Simulation summary

With r2SCAN+rVV10, we obtain for KCu2Se2 [I4/mmm] a plasmonic quality −ε1/ε2 at 633 nm of 0.00. Calculations on PtBaH₄ [P2₁/c] with r2SCAN+rVV10 yield a density of 6.69 g/cm³, an energy above competing phases of 9 meV/atom and a cohesive energy of 3.59 eV/atom. Calculations on CrLiF₄ [Cmmm] with HSE yield a net magnetic moment of 0.5 μB per atom. Calculations on CuAl2-type TiN₂ with r²SCAN yield a density of 5.10 g/cm³, a cohesive energy of 5.66 eV/atom and a states at Fermi level of 0.13 per eV per atom. Calculations on Ta₂MgO₃N₂ [Cmcm] with r2SCAN with independent particles and HSE06's gap, at 589 nm yield a birefringence at 589 nm, if that lies below the direct gap of 0.536 and a refractive index at 589 nm, if that lies below the direct gap of 2.45. When Lu2CaSe4 (rhombohedral) is measured, the density is 6.1 g/cm³ (X-ray). Calculations on Lu₂CaSe₄ [P2/m] with r2SCAN+rVV10 yield a density of 6.26 g/cm³, an energy above competing phases of 11 meV/atom and a cohesive energy of 5.32 eV/atom. With r2SCAN+rVV10, we obtain for CH₃NH₃SnCl₃ [Pm] a net magnetic moment of 0.0 μB per atom. Calculations on NaAlF4 [P21/c] with r²SCAN (remark: without LO-TO splitting) yield a highest zone-center phonon frequency of 727 cm⁻¹. With GGA-PBEsol, we obtain for AlNaSiO₄ [I-4] an electronic permittivity of 2.44, a lowest optical vibration at Γ of 120 cm⁻¹, a highest vibration at Γ, with the longitudinal shift of 1058 cm⁻¹ and a polar coupling factor 1/ε∞ − 1/ε0 of 0.240. With r2SCAN+rVV10, we obtain for GaFeNa₂Te₄ [I-42m] a net magnetic moment of 0.0 μB per atom. Calculations on Zr2Rh [I4/mcm] with r2SCAN+rVV10 yield a share of sunlight that a flat surface absorbs of 38 %, a plasmonic quality −ε1/ε2 at 633 nm of 0.02, a reflectance at 633 nm of 58 %, a transmittance of daylight through a film 10 nm thick of 19 %, a contrast of the reflectance between polarisations at 633 nm of 1 points and a mean ε2 of the transitions between bands from 800 to 2500 nm of 45.2. Calculations on orthorhombic ZnSb [Pbca] with r2SCAN+rVV10 yield a net magnetic moment of 0.0 μB per atom. With r2SCAN, of the electrons alone, at long wavelengths, we obtain for GePSeS₂ [P2₁/c] a birefringence of 0.328 and a refractive index of 2.685. With r²SCAN, we obtain for AgCuPd₂H₂ [Cmmm] a formation energy of -0.1 eV per atom. With HSE, we obtain for Pb2SnI2Cl4 [R-3m] a computed band gap of 3.3 eV. With HSE, we obtain for SnTiO₃ [R3m] a computed least direct gap of 2.78 eV. With HSE06+D3, we obtain for AgRbTe [Pnma] a volume of 28 Å³ per atom. Calculations on In₂Tl₄CaSr [I4/mmm] with r²SCAN yield a width of the hyperbolic range of photon energy of 0.00 eV, a chroma C* of 3, a lightness L* of 93, a redness a* of -1, a yellowness b* of 3 and a least plasma energy over polarisations of 7.07 eV. With HSE, we obtain for Yb2ThS4 [I-42d] a computed least direct gap of 1.78 eV. With r²SCAN, we obtain for Ce₂NaN₃ [Immm] an electronic permittivity of 9.55, a lowest optical vibration at Γ of 119 cm⁻¹, a highest vibration at Γ, with the longitudinal shift of 542 cm⁻¹ and a mean frequency of the polar vibrations of 173 cm⁻¹. With r²SCAN, we obtain for Na2Ca(CO3)2 [P1] a static dielectric constant of 8. As measured, ZrBaO3 (Pm-3m) has a volume of 14.73 Å³/atom (diffraction). Calculations on cubic ZrBaO₃ with GGA-PBEsol yield a volume of 15 Å³ per atom. As measured, Nb2O5 (C2/c) has a density of 5.29 g/cm³ (B, X-ray). As measured, Nb2O5 (phase not stated) has a cohesive energy of 6.79 eV per atom. Calculations on B-Nb₂O₅ with r²SCAN yield a density of 5.22 g/cm³, an energy above competing phases of -75 meV/atom and a cohesive energy of 6.76 eV/atom. With r2SCAN+rVV10, we obtain for Pd₃K₂Te₄ [R-3m] (remark: without LO-TO splitting) a highest zone-center phonon frequency of 217 cm⁻¹. Calculations on CsPO₃ [Pnma] with HSE yield a computed least direct gap of 6.89 eV. With r²SCAN, we obtain for RuMo₂B₂ [Immm] a density of 9.40 g/cm³, an energy above competing phases of 42 meV/atom, a cohesive energy of 6.37 eV/atom and a states at Fermi level of 0.42 per eV per atom. Calculations on K2Zn [Pnma] with r2SCAN+rVV10 yield a net magnetic moment of 0.0 μB per atom. With r²SCAN, we obtain for LiMgPt2 [P-6m2] a volume of 15 Å³ per atom. Calculations on BiTlF₄ [P4/mmm] with r²SCAN yield a density of 7.70 g/cm³, an energy above competing phases of 39 meV/atom and a cohesive energy of 3.67 eV/atom. With r2SCAN with spin-orbit coupling, we obtain for ZnSb2 [P43212] a valley splitting of the valence edge in r2SCAN of 0.000 meV. Calculations on Tc₃ReTh₂ [P6₃/mmc] with r²SCAN yield a density of 13.47 g/cm³, an energy above competing phases of 25 meV/atom, a cohesive energy of 6.46 eV/atom and a states at Fermi level of 1.18 per eV per atom. Calculations on MoO₃·H₂O [Cmc2₁] with r2SCAN+rVV10 yield a volume of 11 Å³ per atom.